DFT results

formula & symmetry & theory & remark & V/N [Å3/atom] & observed \\
\hline
ilmenite-type LiAsO3 & R-3 & r2SCAN & - & 9.5 & volume = 9.48 Å³/atom (diffraction) \\
TiO2(B) & C2/m & rigid-ion Morse (force field) & doubtful: it relaxed to a cell whose proportions differ from the given one's by over 8% & 12.3 & TiO2 (P42/mnm): volume = 10.38 Å³/atom (diffraction) \\
rhombohedral ferric oxide (Fe$_{2}$O$_{3}$) & R$\bar{3}$c & PBE & - & 8.9 & volume = 10.06 Å³/atom (diffraction) \\
thortveitite-type lutetium pyrosilicate & - & PBE & - & 13.0 & volume = 12.51 Å³/atom (293 K, diffraction) \\
L21 VMn$_{2}$Si & - & CHGNet 0.3.0 (machine-learned potential) & - & 11.4 & - \\
monoclinic Li$_{2}$AgBr$_{3}$ & C2/m & PBE & - & 22.6 & - \\
zinc-blende AlAs & F-43m & PBE & - & 23.6 & volume = 22.67 Å³/atom (diffraction) \\
K2ReI4Cl2 & I4/mmm & PBE & - & 37.7 & - \\
rhombohedral perovskite lanthanum aluminate & - & MACE-MPA-0+D3(BJ) (machine-learned potential) & - & 10.9 & volume = 10.85 Å³/atom (diffraction) \\
Na2BaMgP2O8 & P-3 & MACE-MPA-0+D3(BJ) (machine-learned potential) & - & 12.3 & volume = 12.17 Å³/atom (diffraction) \\
monoclinic Ni$_{3}$In$_{2}$Bi$_{2}$ & C2/m & PBEsol & - & 19.0 & - \\
4H diamond (carbon) & P6$_{3}$/mmc & non-SCC DFTB+LJ (tight binding) & - & 5.8 & C (Fd-3m): volume = 5.67 Å³/atom (313 K, diffraction) \\